Simulation summary

## orthorhombic Y2SeSTe [Imm2, #44]
DFT (PBEsol) results
calculated bandgap energy: 1.41 eV

## monoclinic PbCdI4 [C2/m, #12], atomically thin sheet, 1L
vdW-DF-cx results
calculated bandgap energy: 2.39 eV

## tetragonal Pt4Cu3(100) surface [I4/mmm, #139], 4.1 Å slab
hybrid DFT (HSE06) results
calculated bandgap energy: 0.00 eV

## hexagonal La3MnGaS7 [P63, #173]
PBEsol+DMFT results
remark: not the ground state
calculated bandgap energy: 2.12 eV

## KCN [Pmmn], (001) surface, 21.1 Å film
N12-SX results
calculated bandgap energy: 6.37 eV

## monoclinic AuAgBiSe3(010) surface [P21/m, #11], 8.2 Å slab
hybrid DFT (HSE06) results
calculated bandgap energy: 1.24 eV

## orthorhombic copper(II) tantalate(100) surface [Imm2, #44], 8.5 Å slab
hybrid DFT (HSE06) results
calculated bandgap energy: 2.89 eV
expt.: bulk CuTa2O6 (phase not stated): band gap 2.4 eV

## monoclinic W2MoS4Te2 [Cm, #8]
HSE12s results
calculated bandgap energy: 1.21 eV

## cubic TaMnFeSn(110) surface [F-43m, #216], 6.4 Å slab
PBEsol+SOC results
calculated bandgap energy: 0.00 eV

## PdNi4, (110)-oriented slab, thickness ≈ 9 Å, indexed as {100} in the underlying cubic cell, Fe substituted for the outermost Pd
DFT-LDA results
calculated bandgap energy: 0.00 eV

## monoclinic Sr6S5Se(010) surface [C2/m, #12], 6.4 Å slab
hybrid DFT (HSE06) results
calculated bandgap energy: 2.12 eV

## hexagonal TiPtGa(11-20) surface [P63/mmc, #194], 4.4 Å slab
DFT (PBEsol) results
calculated bandgap energy: 0.00 eV

## Pb3SSe2 [C2/m]
TPSSh results
calculated bandgap energy: 0.81 eV

## WPt2Ni, (100) film, about 10 Å thick ({110} on the underlying tetragonal axes), with Mn for the outermost Ni
DFT (r2SCAN) results
calculated bandgap energy: 0.00 eV

## hexagonal ScCuIn [P63/mmc, #194]
BEEF-vdW results
calculated bandgap energy: 0.00 eV

## V2O3 [C2/m]
HISS results
calculated bandgap energy: 0.00 eV
expt.: V2O3 (C2/c): band gap 0.6 eV (at an unstated temperature)

## RuNi2Al3 [P4/mmm]
rMS-RPBEl results
calculated bandgap energy: 0.00 eV

## hexagonal niobium ditelluride [P63/mmc, #194], atomically thin sheet, 1L
HISS results
calculated bandgap energy: 0.00 eV
expt.: bulk NbTe2 (phase not stated): band gap 0 eV (metallic, no gap)

## Hf2TiVN4 [R-3m], (11-20) surface, 6.2 Å film
DFT (PBEsol) results
calculated bandgap energy: 0.00 eV

## rutile MoO2 [P42/mnm], (110) surface, 3.5 Å film
hybrid DFT (HSE06) results
calculated bandgap energy: 0.00 eV

## orthorhombic GeSiCSn [Pmm2, #25]
HSE12s results
calculated bandgap energy: 0.00 eV

## rhombohedral ordered Ba2Si0.5Ge0.5(11-20) surface [R-3m, #166], 13.9 Å slab
DFT (r2SCAN) results
calculated bandgap energy: 0.00 eV

## orthorhombic BaHfSe3(001) surface [Cmcm, #63], 5.2 Å slab
HISS results
calculated bandgap energy: 2.32 eV

## orthorhombic SrPb4SeS4 [Imm2, #44]
DFT-LDA results
calculated bandgap energy: 0.96 eV

## orthorhombic TiSn2(010) surface [Fddd, #70], 9.7 Å slab
hybrid DFT (HSE06) results
calculated bandgap energy: 0.00 eV

## orthorhombic AgBiSF2(100) surface [Cmcm, #63], 5.7 Å slab
hybrid DFT (HSE06) results
calculated bandgap energy: 3.65 eV

## trigonal CoAl3 [P-3m1, #164]
DFT (r2SCAN) results
calculated bandgap energy: 0.00 eV

## orthorhombic Li2SiS3 [Cmc21, #36]
DD-RSH-CAM results
calculated bandgap energy: 4.91 eV

## orthorhombic ordered AlP0.5As0.5(100) surface [Pca21, #29], 13.6 Å slab
hybrid DFT (HSE06) results
calculated bandgap energy: 1.91 eV

## monoclinic Ni2Cu3AlIn4 [Cm, #8]
DFT (r2SCAN) results
calculated bandgap energy: 0.00 eV

## trigonal Y3AsS2(10-10) surface [P-3m1, #164], 3.4 Å slab
vdW-DF2 results
calculated bandgap energy: 0.00 eV

## tetragonal CaIrNiP2(100) surface [I-4m2, #119], 3.9 Å slab
DFT-LDA results
calculated bandgap energy: 0.00 eV